According to DFT (LDA), monoclinic Nb2NiPt (P2/m) ((001)-plane biaxial strain: +0.75%) has a density of states within about 0.2 eV of the Fermi level of 0.984 states/eV per atom.
According to DFT-PBEsol, cubic Cu2GaTi (Fm-3m) has a volume of 13.0 Å³/atom.
At the PBEsol+D3(BJ) level, monoclinic AlCu2InO4 (P2/m) shows an electron effective mass of 0.56 m_e.
According to DFT-PBEsol, tetragonal CaHgSr4 (P4/mmm) has an elastic constant C33 of 21.05 GPa, an elastic constant C44 of 12.23 GPa, a Poisson's ratio (Hill average) of 0.277, a longitudinal speed of sound in a polycrystal of 2.746 km/s, a transverse speed of sound in a polycrystal of 1.524 km/s and an elastic Debye temperature of 144.8 K.
At the DFT-PBEsol level, Sr2CuCrO3S (Pmmn) (spins parallel) shows a largest spin moment on one atom of 2.666 μB.
According to AM05, orthorhombic OPbZr3 (Cmcm) (remark: doubtful: it includes the strain energy of another functional's geometry) has a formation energy of -1.21 eV/atom.
At the MS0 level, TiSn3S7Te (P3m1) (remark: doubtful: the average over energy may be far from the value at the Fermi level itself, and can even change the other way) shows a density of states within about 0.4 eV of the Fermi level of 0.266 states/eV per atom.
According to HSE12s, epsilon-tantalum nitride (P-62m) (remark: doubtful: the average over energy may be far from the value at the Fermi level itself, and can even change the other way) has a density of states within about 0.2 eV of the Fermi level of 0.070 states/eV per atom.
At the MS2 level, PbSi5Ge6 (P3m1) shows a density of states within about 0.4 eV of the Fermi level of 0.141 states/eV per atom.
According to HSE06+D3(BJ), triclinic C8H12Se4 (P-1) has a theoretical band gap of 2.19 eV.
At the DFT-r2SCAN level, ZrTiCu (Cmmm) shows a formation energy of -0.09 eV/atom.
According to DFT-PBEsol, orthorhombic Ag2GeO4Pb (I222) (P = 16 GPa) has a hole mass (harmonic mean over directions) of 0.755 m_e.
At the DFT-r2SCAN level, hexagonal AgPd2Zr (P63/mmc) shows a bulk modulus of 148 GPa.
According to DFT (LDA), IrFeBi2O8 (Cmmm) has a density of states within about 0.4 eV of the Fermi level of 0.625 states/eV per atom, a spin polarisation near the Fermi level of -22.97 % and a largest spin moment on one atom of 3.295 μB.
According to DFT-r2SCAN, rhombohedral AlGaIn2P4 (R3m) ((0001)-plane biaxial strain: -0.8%) has a lattice constant a of 3.981 Å, a lattice constant c of 39.70 Å, a density of 4.116 g/cm³, a mean distance to the nearest neighbour of 2.419 Å, a shortest distance from Al to its first shell of neighbours of 2.352 Å and a longest distance from Al to its first shell of neighbours of 2.413 Å.
According to DFT-r2SCAN, tetragonal AlNaSe2 (I-42d) has a hole mass (harmonic mean over directions) of 0.622 m_e.
At the PET-OMat-S (machine-learned potential) level, hexagonal PSbTi2 (P63/mmc) (ε = +2% along [11-20], all other strain components zero) shows an energy relative to the unstrained cell of 4.050 meV/atom and a uniaxial stress, positive in tension of 3.464 GPa.
According to DFT-PBEsol, an atomically thin sheet of CeIN has a theoretical band gap of 1.28 eV.
At the DFT-HSE06 level, wurtzite zinc telluride (P63mc) ((11-20)-plane biaxial strain: +1.5%) shows a strain normal to the (11-20) plane of -1.003 %.
According to r²SCAN+rVV10, trigonal CoO2Sr2Te2Zn (P3m1) has a largest spin moment on one atom of 2.426 μB.
At the DFT (LDA) level, cubic calcium hydride (Fm-3m) ((001)-plane biaxial strain: -1%) shows a volume of 12.3 Å³/atom. In the lab, unstrained CaH2 (Pnma) shows a volume of 11.98 Å³/atom (diffraction).
At the DD-r²SCANH level, hexagonal beryllium nitride (P63/mmc) ((0001)-plane biaxial strain: +1.5%) shows a theoretical smallest direct gap of 6.911 eV. As measured, Be3N2 (Ia-3) has a band gap of 3.8 eV (film, ellipsometry).
At the PET-OMAD-S (machine-learned potential) level, tetragonal Hg4PbS3Se2 (I4mm) shows a lowest optical phonon at the zone centre (negative if imaginary) of 19.23 cm⁻¹.
According to r²SCAN+D3(BJ), orthorhombic Al2As3B4N3 (Amm2) has a lattice constant a of 6.663 Å, a lattice constant b of 3.158 Å, a lattice constant c of 16.49 Å, a density of 3.484 g/cm³ and a mean distance to the nearest neighbour of 1.697 Å.
At the WC level, Cr2B3 (Cmcm) shows a density of states within about 0.2 eV of the Fermi level of 0.638 states/eV per atom.
According to HSE12, orthorhombic AgKO2 (Pmmm) (-3% equibiaxial strain in (001), other strain components zero) has a theoretical band gap of 2.93 eV.
According to HISS, tetragonal C2Fe2La (I4/mmm) has a density of states within about 0.2 eV of the Fermi level of 0.291 states/eV per atom.
At the DFT-PBEsol level, VMo3 (Fm-3m) shows a density of states within about 0.2 eV of the Fermi level of 0.532 states/eV per atom, a mean Fermi velocity of 6.438 10⁵ m/s, a shear modulus (Hill average) of 113.0 GPa, a Young's modulus (Hill average) of 296.4 GPa, an elastic constant C11 of 463.1 GPa and an elastic constant C12 of 160.3 GPa.
According to DFT-r2SCAN, hexagonal Mo3Ni2O8 (P63mc) ((0001)-plane biaxial strain: -2%) (remark: doubtful: this method may have relaxed the cell to another structure than the given one) has a density of states within about 0.4 eV of the Fermi level of 0.231 states/eV per atom, a spin polarisation near the Fermi level of -75.43 %, a largest spin moment on one atom of 1.645 μB, an energy relative to the unstrained cell of 10.81 meV/atom and a mean in-plane stress, positive in tension of -7.877 GPa. As measured, unstrained Mo3Ni2O8 (hexagonal, polar honeycomb M2Mo3O8 type, P63mc) has an ordered moment of 1.47 μB (single crystal, for Ni, 2 K, single-crystal neutron diffraction).
According to DFT-PBEsol, monoclinic Ge5S6 (C2/m) has a density of states within about 0.4 eV of the Fermi level of 0.345 states/eV per atom.
According to LAK, cubic C4CuInN4 (P-43m) has an electron effective mass of 2.12 m_e.
According to SevenNet-l3i5 (machine-learned potential), ZrFePd2 (I4/mmm) has a volume of 15.7 Å³/atom.